Simulation summary

Mg2GaPN4(010) surface (space group Pc, #7), atoms: as cut, against: CdTe; r²SCAN+rVV10; VBM depth below vacuum (semi-local functional): 5.28 eV; electron affinity at the semilocal level: 1.29 eV
Sc17Ir6WO36 (space group P1, #1); DFT-r2SCAN; crystal density: 6.32 g/cm3; energy relative to competing phases: 160 meV/atom; atomization energy per atom: 6.60 eV/atom
SrEu2Zn (space group Cmcm); r²SCAN+rVV10; crystal density: 5.22 g/cm3; energy relative to competing phases: 52 meV/atom; atomization energy per atom: 2.21 eV/atom; total density of states (TDOS) at E_F: 0.93 per eV per atom
orthorhombic magnesium germanium nitride, neutral missing nitrogen atom, under nitrogen-rich conditions; r²SCANh; defect formation energy: 3.6 eV
Ag16Cu8PtP7Se32 (space group P1, #1); DFT-r2SCAN; net spin moment: 0.0 μ_B/atom
Hg3SeS2 (space group Cc, #9); DFT-HSE06; average volume per atom: 27 Å³/atom
Li3Ag3Sn (space group P63/m), (11-20) surface; r²SCAN+rVV10; WF: 3.5 eV
CdSe (space group Fm-3m); B3LYP; formation energy: -0.6 eV/atom [measured: CdSe (P63mc): formation enthalpy = -32.6 kcal/mol (300 K)]
YFeW2O8 (space group P-1); r²SCAN+U; formation energy: -2.5 eV/atom
ZrIr2(331) surface (space group Fd-3m, #227); DFT-r2SCAN; WF: 4.0 eV
Pt6Cu5In (space group C2/m, #12); DFT-r2SCAN; incompressibility: 207 GPa
Ni2AlO4 (space group Fd-3m), (100) surface; DFT-r2SCAN; molecular H2 adsorption energy (DFT, r2SCAN): -0.11 eV
Cu4MnTe4 (space group C2/m, #12); DFT-r2SCAN; formation energy: -0.2 eV/atom
Sr4RhPt (space group C2/c, #15); DFT-r2SCAN; average volume per atom: 32 Å³/atom
wurtzite ZnO (space group P63mc); DD-RSH-CAM with spin-orbit coupling; calculated bandgap: 3.9 eV [measured: band gap = 3.35 eV (300 K)]
Y2Ni3Si5 (space group Ibam, #72); DFT-r2SCAN; elastic shear modulus: 84 GPa; Young modulus: 211 GPa
BaCa26(O2)27 (space group I4/mmm, #139); DFT-r2SCAN; average volume per atom: 12 Å³/atom
ordered MgTe0.75S0.25 (space group Pmm2, #25), sodium-on-magnesium substitution; the study of a defect (r²SCAN+rVV10, against HSE06's band edges, with one trapped carrier's self-interaction removed); defect formation energy at mid-gap under the most favorable growth conditions: 0.29 eV
V2O5 (space group Pnma); DFT-HSE06; calculated smallest valence-to-conduction band separation at the same k-point: 3.75 eV [measured: V2O5 (Pmmn): smallest direct gap = 2.3 eV (powder, diffuse reflectance)]
Tl2CdTe2 (space group P21/c); r²SCAN+rVV10; crystal density: 7.80 g/cm3; energy relative to competing phases: 27 meV/atom; atomization energy per atom: 2.59 eV/atom
ZrTiInN (space group P-3m1); DFT-r2SCAN; crystal density: 6.97 g/cm3; energy relative to competing phases: 27 meV/atom; atomization energy per atom: 5.58 eV/atom; total density of states (TDOS) at E_F: 0.43 per eV per atom
stannite-type Cu2HgSnTe4; DFT-r2SCAN; formation energy: -0.2 eV/atom
bismuth arsenide (BiAs) (space group R3m, #160); r²SCANh; average volume per atom: 29 Å³/atom
In2SnTe (space group I-42d, #122), start: HSE06; GW (G0W0@HSE06); calculated bandgap: 0.2 eV
Ti3Si2 (space group P4/mbm, #127); r²SCAN+rVV10; average volume per atom: 15 Å³/atom
ZrTeSe (space group P3m1, #156); r²SCAN+rVV10; formation energy: -1.3 eV/atom
Mn2TiO4 (space group P4322); r²SCAN+U; ΔG(*OH): 0.67 eV; oxygen evolution overpotential η: 0.80 V; free energy change from *OH to *O: 2.03 eV
HfNi4P2(221) surface (space group P4_2/mnm, #136), non-spin-polarized; DFT-r2SCAN; surface energy: 1.9 J/m2
In2Ga4O9 (space group P-3c1, #165); DFT-HSE06; calculated bandgap: 3.7 eV
Mg3CdO4 (space group P-43m); r²SCAN+rVV10; elastic shear modulus: 39 GPa; Young modulus: 105 GPa
Sc3ZrO (space group Cm, #8); DFT-r2SCAN; Wulff shape elongation: 1.05; equilibrium crystal shape (ECS) flatness: 1.02; average surface energy γ_avg of the Wulff particle: 1.394 J/m2; formation energy of a 5 nm nanoparticle: -1.044 eV/atom; sphericity (Wulff construction): 0.94
MgHf5N6 (space group C2/m, #12); DFT-r2SCAN; crystal density: 12.17 g/cm3; energy relative to competing phases: 22 meV/atom; atomization energy per atom: 7.02 eV/atom; total density of states (TDOS) at E_F: 0.23 per eV per atom